compound  symmetry  experiment  functional  volume [Å^3/atom]
tetragonal Al₄SbAs₂P  P4̄2m, no. 111  -  GFN1-xTB (tight binding)  22
orthorhombic CdLi₂GeO₄  C222₁, no. 20  CdLi2GeO4 (Pmn21): volume 11.65 Å³/atom (diffraction)  MACE-MPA-0+D3(BJ) (machine-learned potential)  13
rhombohedral BiSbSTe₂  R3m, no. 160  -  PBE+D3(BJ)  29
monoclinic Ag₂PtH₂  C2/m, no. 12  -  PET-OMat-S (machine-learned potential)  12